Experimentally, AgTi (P4/nmm) has a formation enthalpy of -3.199 kJ/mol, or -0.01658 eV/atom (powder, direct synthesis calorimetry). With PET-OMAD-S (machine-learned potential), we obtain for B11 AgTi in P4/nmm a formation energy of -0.07 eV per atom.
With SevenNet-l3i5 (machine-learned potential), we obtain for ScAlN2 in Pmm2 a formation energy of -1.49 eV per atom.